| Crystal | Space group | Case | Theory | Remark | Volume [Å³ per atom] | observed |
|---|---|---|---|---|---|---|
| ZrNb4 | C2/m | - | PBEsol | - | 18.3 | - |
| 15R-SiC | - | -1.6% strain applied along the [1-100] axis | MEAM (force field) | - | 10.3 | unstrained SiC (P3m1): volume 10.34 Å³/atom (diffraction) |
| RbMg4Sb3 | P4/mmm | -1% uniaxial strain along [001] | PBE0 | - | 31.0 | - |
| CdS | R3m | 3 GPa | PET-MAD-S 1.6 (machine-learned potential) | - | 24.2 | CdS (F-43m) at ambient pressure: volume 24.81 Å³/atom (diffraction) |
| Al2CdO4 | P2_1/m | - | PET-MAD-S 1.6 (machine-learned potential) | - | 10.3 | - |
| Mg6SiGe3 | Cm | - | r2SCAN | - | 19.5 | - |
| BiAu2Cs4P | Amm2 | - | PET-OMat-S (machine-learned potential) | - | 41.9 | - |
| RuTa | Cmcm | - | OFR2 | - | 15.9 | RuTa (P4/mmm): volume 15.96 Å³/atom (diffraction) |
| Ru3Ti3Si2Ge | P-6 | - | MACE-MPA-0 (machine-learned potential) | doubtful: it relaxed to a cell whose proportions differ from the given one's by over 8% | 14.5 | - |
| TiNiGe | P-62m | +0.8% biaxial strain in the (10-10) plane | PBEsol | - | 13.6 | - |
| AlAg2 | Pmmn | - | PET-OMat-S (machine-learned potential) | - | 17.2 | - |
| CoHfGe2 | P4/nmm | - | vdW-DF2 | - | 17.2 | - |